Computed values

## C2N2S2Se [Pnma], +3.6% biaxial strain in the (001) plane, other dimensions held
HISS results
calculated band-gap energy: 3.80 eV

## trigonal W2Se3Te [P3m1]
r2SCAN+rVV10 results
mean atomic volume: 21.9 A^3/atom

## monoclinic Ta5S8 [C2/m], at 6 GPa
v2-sregTM results
N(E) within ~0.4 eV of EF: 0.323 states/eV per atom

## orthorhombic SO2 (sulfurous anhydride) [Aea2]
G0W0+BSE results
lowest direct exciton binding energy: 4.111 eV
spectral position of the lowest-energy bright exciton: 3.535 eV
BSE refractive index at 589 nm: 1.516
experiment: SO2 (Aea2): refractive index = 1.48 (film, at 670 nm, 85 K, two-angle laser interferometry)

## monoclinic C14H10N2 [P2_1/c]
PBEsol+D3 results
calculated band-gap energy: 2.30 eV

## hexagonal MgPdO3 [P6_3/mmc]
HSE06 results
calculated minimum vertical band gap: 3.315 eV
hole eff. mass (directional harmonic avg.): 2.059 m_0

## NaScTe2 [P63/mmc]
HSE12s results
calculated minimum vertical band gap: 2.230 eV

## cubic MgW5Se8 [F-43m]
HSE06 results
average electron effective mass: 0.48 m_0

## orthorhombic TaV2 [Cmmm], -0.8% uniaxial strain along [100]
r²SCAN results
calculated band-gap energy: 0.00 eV
experiment: unstrained TaV2 (C-15, Fd-3m): band gap = 0 eV (a metal, no gap)

## hexagonal Bi2Si3O9 [P6_3/m], at 8 GPa
HSE06 results
calculated band-gap energy: 4.96 eV

## tetragonal Ti3HfCN3 [P4/mmm]
PBEsol+SOC results
calculated band-gap energy: 0.00 eV

## A15 elemental tantalum
LDA results
mean atomic volume: 17.6 A^3/atom
experiment: Ta (P-421m): volume = 18.41 Å³/atom (diffraction)

## rhombohedral LiInO2 (lithium indate) [R-3m]
PBEsol results
enthalpy of formation: -1.70 eV/atom

## tetragonal WCoNi6 [P4/mmm]
LDA (VWN) results
total magnetic moment per atom: 0.34 μB/atom

## AuSbAs [P213], on the lattice of AuBiAs
r2SCAN+SOC results
N(E) within ~0.4 eV of EF: 0.413 states/eV per atom

## trigonal SrCoPdO6 [P312]
r²SCAN results
lattice parameter along the a axis: 5.024 Å
c: 5.375 Å
mass density: 4.933 g/cm³
mean NN distance: 1.921 Å

## monoclinic CaOF [C2/m]
HSEsol+SOC results
average electron effective mass: 0.96 m_0

## tetragonal HfFeRhIn [P-42m]
LAK results
remark: doubtful: it includes the strain energy of another functional's geometry
total energy with respect to the F-43m-ordered phase: 3.254 meV per atom

## hexagonal WSSe [P-6m2], +1% biaxial strain in the (0001) plane
GLLB-SC results
average electron effective mass: 0.40 m_0

## KInBr3 [R3]
LDA results
mean atomic volume: 33.0 A^3/atom

## hexagonal ScTaPt4Ga2 [P-6m2]
HSE06 results
mean atomic volume: 16.6 A^3/atom

## rhombohedral Bi2Te3 (dibismuth tritelluride) [R-3c]
r²SCAN results
mean atomic volume: 38.5 A^3/atom
experiment: Bi2Te3 (R-3m): volume = 33.95 Å³/atom (diffraction)

## trigonal TiVMo2N4 [P3m1]
PET-MAD-S 1.6 (machine-learned potential) results
lowest zone-centre optic mode frequency (negative when imaginary): 123.7 cm⁻¹

## MoN [Pnma]
PBEsol results
mean atomic volume: 9.8 A^3/atom
experiment: MoN (P63mc): volume = 10.01 Å³/atom (diffraction)

## LiBa2AgP2 [P-6m2]
r²SCAN results
average electron effective mass: 0.45 m_0

## Ba2WMoO6 [Fm-3m], at 10 GPa
PET-OMat-S (machine-learned potential) results
mean atomic volume: 13.7 A^3/atom

## trigonal Sn6Ge5Si [P3m1], -1.6% biaxial strain in the (0001) plane
r²SCAN results
N(E) within ~0.4 eV of EF: 0.173 states/eV per atom
average in-plane normal stress (+ tensile, − compressive): -1.922 GPa

## tetragonal RhPt5 [P4/mmm]
PET-OMat-S (machine-learned potential) results
enthalpy of formation: -0.01 eV/atom

## Sr2LuInTe4 [P2/m]
PBEsol results
incompressibility: 36 GPa

## Si2C3 [Imma], +2.4% biaxial strain in the (010) plane
optB88-vdW results
remark: doubtful: the k-mesh, or the interpolation on it, may be too coarse
N(E) within ~0.2 eV of EF: 0.231 states/eV per atom

## cubic Nb15Al [Pm-3m]
MACE-MPA-0 (machine-learned potential) results
Hill shear modulus: 18.65 GPa
Hill Young's modulus EH: 53.89 GPa
elastic stiffness coefficient c11: 234.9 GPa
elastic stiffness coefficient c12: 128.2 GPa
elastic stiffness coefficient c44: 7.51 GPa
Poisson's ratio νH in the Hill approximation: 0.445

## monoclinic Mg2Pd5Ag3Au2 [Cm], at 7.5 GPa
HSE06 results
N(E) within ~0.4 eV of EF: 0.243 states/eV per atom